{"compound": "tungstia", "space_group": "Pbcn", "system": "(001)-plane biaxial strain: -1%", "method": "r²SCAN+rVV10+SOC", "volume [Å³/atom]": 13.0, "experiment": "unstrained WO3 (P21/c): volume 13.22 Å³/atom (diffraction)"}
{"compound": "Ti3GaC", "space_group": "Pm-3m", "system": "+1.5% biaxial strain in the (001) plane", "method": "r²SCAN", "volume [Å³/atom]": 14.6}
{"compound": "RuY", "space_group": "Pm-3m", "system": "[111] axis strained by -2.25%, remaining dimensions unchanged", "method": "WC", "calculated band gap [eV]": 0.00}
{"compound": "SrSi2-type barium silicide", "system": "(001)-plane biaxial strain: +1.5%", "method": "WC", "remark": "without LO-TO splitting", "highest zone-center phonon frequency [cm-1]": 357, "experiment": "BaSi2 (orthorhombic, Pnma): highest zone-centre phonon 486 cm⁻¹ (film, Raman microscopy)"}
{"compound": "Na2CsAs", "space_group": "Fm-3m", "method": "DFT-LDA", "calculated band gap [eV]": 0.68}
{"compound": "Zn8S5Se2Te", "space_group": "P3m1", "method": "HSE", "onset of strong absorption (10 per μm) [eV]": 3.931, "reflectance at 589 nm [%]": 18.74, "refractive index at 589 nm": 2.526, "extinction coefficient at 589 nm": 0.009, "refractive index at 193 nm": 3.068, "extinction coefficient at 193 nm": 1.849}
{"compound": "Cu3Pt2Co", "space_group": "Pmmm", "system": "(001)-plane biaxial strain: +0.5%", "method": "GGA-PBEsol", "density of states within about 0.2 eV of the Fermi level [states/eV per atom]": 0.726, "spin polarisation near the Fermi level [%]": -47.53, "largest spin moment on one atom [μB]": 1.861, "orbital moment of the most magnetic element [μB]": 0.023, "energy relative to the unstrained cell [meV/atom]": 0.631, "mean in-plane stress, positive in tension [GPa]": 1.737}
{"compound": "BaSi7P10", "space_group": "P1", "method": "PBEsol+D3", "mean electron effective mass [m_e]": 0.33}
{"compound": "Rh3IrMo8Nb4", "space_group": "Cm", "system": "(001)-plane biaxial strain: +3%", "method": "r²SCAN", "longest distance from Mo to its first shell of neighbours [Å]": 3.338, "strain normal to the (001) plane [%]": -1.853}
{"compound": "Co6HfZrTiSi6", "space_group": "Fmm2", "method": "PET-OMat-S (machine-learned potential)", "formation energy [eV/atom]": -0.72}
{"compound": "HNiOCl", "space_group": "Cm", "system": "parallel spin alignment", "method": "M06-SX", "largest spin moment on one atom [μB]": 1.716}
{"compound": "Ni4Pt2FeMn", "space_group": "P-4m2", "method": "PET-OMat-S (machine-learned potential)", "formation energy [eV/atom]": -0.19}
{"compound": "monoclinic benzene (C6H6)", "space_group": "P21/c", "system": "P = 1.5 GPa", "method": "rVV10", "volume [Å³/atom]": 8.3, "experiment": "C6H6 (P21/c) at ambient pressure: volume 8.31 Å³/atom (120 K, diffraction)"}
{"compound": "ZnCa", "space_group": "Pm-3m", "method": "vdW-DF-cx", "volume [Å³/atom]": 22.6}
{"compound": "TiZr3Se8", "space_group": "Cmmm", "system": "-1.5% [010] uniaxial strain", "method": "r²SCAN", "energy relative to the unstrained cell [meV/atom]": 2.535, "uniaxial stress, positive in tension [GPa]": -2.041}
{"compound": "Sc4AsSe3", "space_group": "Cmmm", "system": "[010] axis strained by +3%, remaining dimensions unchanged", "method": "GGA-PBEsol", "density of states within about 0.2 eV of the Fermi level [states/eV per atom]": 0.481, "energy relative to the unstrained cell [meV/atom]": 9.770, "uniaxial stress, positive in tension [GPa]": 5.248}
{"compound": "TiPtGeSi", "space_group": "P4mm", "method": "DFT-LDA", "density of states within about 0.2 eV of the Fermi level [states/eV per atom]": 0.704, "mean Fermi velocity [10⁵ m/s]": 4.039}
{"compound": "Sn2ZnRu3", "space_group": "P4/mmm", "system": "P = 9 GPa", "method": "r²SCAN", "calculated band gap [eV]": 0.00}
{"compound": "CI3F3Si", "space_group": "C2/m", "method": "HSE06+D3", "calculated smallest direct gap [eV]": 4.120}
{"compound": "TiMo2S6", "space_group": "P-31m", "method": "DFT-LDA", "remark": "doubtful: it includes the strain energy of another functional's geometry", "formation energy [eV/atom]": -1.02}
{"compound": "RuWV4", "space_group": "P4/mmm", "method": "AM05", "density of states within about 0.2 eV of the Fermi level [states/eV per atom]": 0.596}
{"compound": "GaNi5P", "space_group": "P4/mmm", "system": "(100)-plane biaxial strain: -1.6%", "method": "r²SCAN+rVV10", "volume [Å³/atom]": 11.0}
{"compound": "AlAgGeS4", "space_group": "I-4", "system": "+1% [001] uniaxial strain", "method": "PET-OMAD-S+D3(BJ) (machine-learned potential)", "energy relative to the unstrained cell [meV/atom]": 0.218, "uniaxial stress, positive in tension [GPa]": 0.331}
{"compound": "Si9C7", "space_group": "R3m", "method": "rev-vdW-DF2", "remark": "doubtful", "density of states within about 0.4 eV of the Fermi level [states/eV per atom]": 0.226}